Simulation summary

Y8InSe4 (space group I4/m) by r²SCAN+rVV10 => average interband dielectric loss factor ε″ over the 800–2500 nm band 29
tetragonal SrMg2RhGa (space group P4/mmm, No. 123) by r2SCAN => color coordinate L* 69, colour parameter a* 0.00, b* -6, chroma (C*_ab) 6
tetragonal Sc2V3Si4 (space group P41212, No. 92) by r2SCAN => occupation n_3d per Sc atom 2.1, barycentre of the filled part of the Sc 3d band referenced to the Fermi energy -2.10 eV, occupation n_3d per V atom 4.1, barycentre of the filled part of the V 3d band referenced to the Fermi energy -1.71 eV, occupation n_3p per Si atom 3.1, barycentre of the filled part of the Si 3p band referenced to the Fermi energy -3.27 eV
monoclinic Sc2Pt2In3Ge (space group Cm, No. 8) by r2SCAN => unscreened Drude plasma energy 3.34 eV, lowest principal unscreened plasma frequency 2.92 eV, ħω of the lowest plasmon 13.19 eV, solar absorptance at zero transmittance 45 %, daylight transmission at 10 nm thickness 22 %, width of the photon-energy range with hyperbolic dispersion 0.00 eV
tetragonal YNiSiN (space group P4/nmm, No. 129) by r2SCAN => mean atomic volume 13.5 Å³/atom
BiRhO3 (space group C2/m) by r2SCAN => calculated E_g^dir 0.95 eV, calculated band gap including spin-orbit coupling 0.47 eV; vs experiment: BiRhO3 (Pnma): band gap = 1.3 eV (powder, diffuse reflectance)
C11H16ClN5O2 (space group Cc) by r²SCAN+rVV10 => C–H nearest-neighbor distance 1.08 Å, C–N nearest-neighbor distance 1.31 Å, C–O nearest-neighbor distance 1.42 Å, C–Cl nearest-neighbor distance 1.75 Å
tetragonal Ti2Ir5GaB2 (space group P4/mbm, No. 127) by r2SCAN => magnitude of the Ga quadrupole coupling constant 11.3 MHz, highest pure quadrupole resonance frequency of gallium 5.64 MHz, principal EFG component V_zz at the B site -0.43 ×10²¹ V/m², asymmetry parameter of the electric field gradient at B 0.53, magnitude of the B quadrupole coupling constant 0.424 MHz, highest pure quadrupole resonance frequency of boron 0.222 MHz
La2Ir4SnAs3 (space group P-4m2) by r2SCAN => density of states at the Fermi level 0.56 per eV per atom
tetragonal CsRb2MnO4 (space group I-42m, No. 121) by r²SCAN+U shifted to the HSE06 gap => direct absorption onset at α = 1 μm⁻¹ 3.86 eV, calculated onset energy in excess of the band gap E_g 0.06 eV, direct absorption onset at α = 10 μm⁻¹ 3.93 eV, 589 nm absorption coefficient due to k-conserving transitions 0.00 per μm, ideal solar conversion efficiency of a 0.5 micron thick PV cell without phonon-assisted absorption 0.1 %
tetragonal Pd2PtCu5 (space group I4/mmm, No. 139) by r2SCAN => mean atoms-in-molecules (AIM) charge on Pd -0.25 e, mean atoms-in-molecules (AIM) charge on Pt -0.68 e, mean atoms-in-molecules (AIM) charge on Cu 0.24 e
tetragonal Fe2Pt3Zn (space group P4/mmm, No. 123) by r2SCAN => Fe–Pt nearest-neighbor distance 2.67 Å, Pt–Zn nearest-neighbor distance 2.67 Å
monoclinic Pd4AgSe (space group P21/m, No. 11) by r2SCAN => partial DOS of Pd 4d states at E_F per eV and Pd atom 0.70, partial DOS of Ag 4d states at E_F per eV and Ag atom 0.10, partial DOS of Se 4p states at E_F per eV and Se atom 0.85
tetragonal Nd4Ni3O8 (space group I4/mmm, No. 139) by HSE06 (remark: 4f moments left out) => largest unsigned sphere-projected magnetic moment among nickel sites 1.43 μB
monoclinic BaSnV2O8 (space group C2/m, No. 12) by r2SCAN => occupation n_5p per Ba atom 5.9, centre of gravity of the occupied Ba 5p states with respect to the top of the valence band -10.03 eV, occupation n_5s per Sn atom 0.6, centre of gravity of the occupied Sn 5s states with respect to the top of the valence band -6.28 eV, occupation n_5p per Sn atom 0.8, centre of gravity of the occupied Sn 5p states with respect to the top of the valence band -3.99 eV
K2Hg3Ge2S8 (space group C2) by r²SCAN+rVV10 => elastic stiffness C11 43.6 GPa, elastic stiffness C12 20.0 GPa, elastic stiffness C13 18.0 GPa, elastic stiffness C22 30.4 GPa, elastic stiffness C23 16.0 GPa, elastic stiffness C33 53.5 GPa
trigonal Sr3P2 (space group P-3m1, No. 164) by r²SCAN+rVV10 => formation energy relative to the convex hull 12 meV per atom, atomization energy per atom 3.84 eV per atom, ρ_calc 3.55 g/cm3; vs experiment: Sr3P2 (phase not stated): density = 2.68 g/cm³
monoclinic Rb2Pt(H2O2)(CN)4 (space group C2/c, No. 15) by r2SCAN => mean atomic volume 16.7 Å³/atom
monoclinic Ti2O2(PO4) (space group C2/m, No. 12) by r²SCAN+U => mean-field estimate of the ordering temperature 17 K, Curie–Weiss temperature 15 K, magnon bandwidth 17 meV, maximum magnon velocity v_max 1.7 km/s, lowest magnon propagation speed 0.19 km/s
monoclinic MgMn2Si4O12 (space group C2, No. 5) by r²SCAN+U => total magnetic moment per atom 0.00 Bohr magnetons per atom
orthorhombic Sr2Au3Zn (space group Fmmm, No. 69) by r2SCAN => reflectance trough wavelength 620 nm, minimum reflectance of the dip 48 %
monoclinic Pb2YbSbO6 (space group C2/m, No. 12) by r2SCAN => occupation n_2p per O atom 5.0, centre of gravity of the occupied O 2p states with respect to the top of the valence band -2.37 eV
C14H14MnN2O5S2 (space group C2/c) by r²SCAN+rVV10 => elastic stiffness C46 -1.6 GPa
monoclinic AgBi(CO3)2 (space group C2/c, No. 15) by HSE06 => calculated VBM–CBM gap 4.47 eV